DFT results

Within GGA-PBEsol, ordered InP0.5As0.5 [P3m1] is found to have a V/N of 27 A^3/atom.
Al3AsP2 [P3m1] was studied in GGA-PBE, where its V/N equals 22 A^3/atom.
Within GFN1-xTB (tight binding), As4B3Ga [P-43m] is found to have a V/N of 16 A^3/atom.
Co3Pd [Imm2] was studied in GGA-PBEsol, where its V/N equals 12 A^3/atom.
Within MACE-MPA-0 (machine-learned potential), K2AlBZrO6 [R3m] is found to have a V/N of 15 A^3/atom.
ordered WS1.5Se0.5 [Cm] was studied in PBE+D3(BJ), where its V/N equals 18 A^3/atom.
delafossite LaCuO2 [R-3m] was studied in GGA-PBE, where its V/N equals 18 A^3/atom. Experimentally, LaCuO2 (R-3m) has a volume of 18.10 Å³/atom (diffraction).
Within PET-OMat-S (machine-learned potential), YIrCoSi2 [I-4m2] is found to have a V/N of 16 A^3/atom.
Within PET-MAD-S 1.6 (machine-learned potential), Ag3Pt [Pm-3m] is found to have a V/N of 17 A^3/atom.
Within GGA-PBEsol, Al3BGa2Sb6 [Cm] is found to have a V/N of 27 A^3/atom.
Within DFT-LDA, GeLiNaS4Sr [I-4] is found to have a V/N of 21 A^3/atom.
Within GGA-PBEsol, Al8TaTi3 [Cm] is found to have a V/N of 16 A^3/atom.